DFT results

* triclinic In2PO5 [P-1]: HSE06 theoretical band gap Eg 3.01 eV
* RuO2, slab model of the (100) surface, about 11 Å thick, with Se for the outermost O: PBEsol theoretical band gap Eg 0.00 eV
* chalcopyrite CuGaSe2 [I-42d], (110) surface, 7.8 Å film: HSE06 theoretical band gap Eg 2.20 eV [observed: bulk CuGaSe2 (I-42d): band gap 1.68 eV (bulk)]
* orthorhombic Ga2AlSb3(100) slab [Imm2], 6.6 Å film: PBE (remark: doubtful: the gap is so narrow that the bands may be crossed or inverted) theoretical band gap Eg 0.11 eV
* GeAs [I4mm], (100) surface, 16.8 Å film: r²SCAN theoretical band gap Eg 0.00 eV [observed: bulk GeAs (monoclinic layered, C2/m): band gap 0.8 eV (single crystal, 77 K, scanning tunnelling spectroscopy)]
* hexagonal-diamond Ge [P63/mmc]: HSE06 theoretical band gap Eg 0.40 eV
* orthorhombic Ta2O5(010) slab [Pmmn], 6.5 Å film: PBEsol theoretical band gap Eg 1.88 eV [observed: bulk Ta2O5 (phase not stated): band gap 3.9 eV]
* tetragonal Fe2NiO3 [I4/mmm]: PBE theoretical band gap Eg 0.00 eV
* rhombohedral Cd2Mn3Te5(11-20) slab [R3m], 9.0 Å film: PBE (remark: not the ground state) theoretical band gap Eg 0.15 eV
* monoclinic Ga2Te3 [Cc]: HSE06@PBE theoretical band gap Eg 1.22 eV [observed: Ga2Te3 (defect zincblende, F-43m): band gap 1.35 eV]
* 1T-HfS2 [P-3m1]: HSE06 theoretical band gap Eg 1.61 eV [observed: band gap 1.7 eV]
* ilmenite CdSnO3(0001) slab [R-3], 10.0 Å film: PBEsol theoretical band gap Eg 1.65 eV [observed: bulk CdSnO3 (ilmenite, R-3): band gap 3.07 eV]
* α-cristobalite-like CO2(100) slab, 6.1 Å film: PBE theoretical band gap Eg 5.01 eV
* tetragonal TiRuO4(100) slab [P-421m], 9.3 Å film: PBE theoretical band gap Eg 0.00 eV
* trigonal TlAlPAs(11-20) slab [P3m1], 4.1 Å film: PBE0@PBE theoretical band gap Eg 3.11 eV
* Y3Sc2InN6, (010) film, about 7 Å thick ({110} on the underlying tetragonal axes), with Al for the outermost Y: HSE06 (remark: doubtful: the step to a band edge, which was taken from another method's bands, may not hold here) theoretical band gap Eg 0.97 eV
* orthorhombic In5GaAl2P8 [Fmm2]: HSE06@PBE theoretical band gap Eg 2.08 eV
* InAl2Sb3 [P3m1]: PBE theoretical band gap Eg 0.93 eV
* Zn3SSe2 [Cmc21], (100) surface, 11.7 Å film: rSCAN theoretical band gap Eg 2.69 eV
* tetragonal NbAsO5 [P4/nmm]: HSE06@PBE theoretical band gap Eg 5.22 eV
* LiZnN [F-43m]: PBE theoretical band gap Eg 0.53 eV [observed: band gap 1.91 eV (at an unstated temperature)]
* α-GeSe [Pnma], two-dimensional crystal, 2 layers: PBE0@PBE theoretical band gap Eg 1.93 eV [observed: GeSe (Pnma): band gap 1.26 eV (nanostructure, 4 layers, diffuse reflectance)]
* rhombohedral RuCoPd2Si8 [R-3m]: PBEsol theoretical band gap Eg 0.00 eV
* ZrSe3 [P21/m]: r²SCAN+rVV10 (remark: doubtful: the gap is so narrow that the bands may be crossed or inverted) theoretical band gap Eg 0.14 eV [observed: optical gap 1.25 eV (ZrSe3 type)]
* trigonal GaAlNP(11-20) slab [P3m1], 8.6 Å film: HSE06 theoretical band gap Eg 1.93 eV
* rhombohedral AlInO3 [R3c]: HSE06@PBE theoretical band gap Eg 3.81 eV
* α-Ta(111) slab, 10.5 Å film: PBE theoretical band gap Eg 0.00 eV [observed: bulk Ta (Im-3m): band gap 0 eV (a metal, no gap)]
* wurtzite Si0.5Ge0.5(11-20) slab [P63mc], 3.9 Å film, hydrogen-capped: HSE06@PBE theoretical band gap Eg 3.68 eV [observed: Si0.5Ge0.5 (alloy, amorphous): optical gap 1.43 eV (film, hydrogenated a-Si,Ge:H, about 50 at.% Ge, magnetron sputtered, Tauc plot)]
* monoclinic ordered Mg0.5Hg0.5I2 [P21/m]: TASK theoretical band gap Eg 2.54 eV
* orthorhombic ordered NiSi0.5Ge0.5 [Pmc21]: r²SCAN theoretical band gap Eg 0.00 eV
* monoclinic SnPbSTe [Cm]: r²SCAN theoretical band gap Eg 0.50 eV
* monoclinic MgSnO2(010) slab [P21/m], 5.3 Å film: HSE06+D3(BJ) theoretical band gap Eg 2.28 eV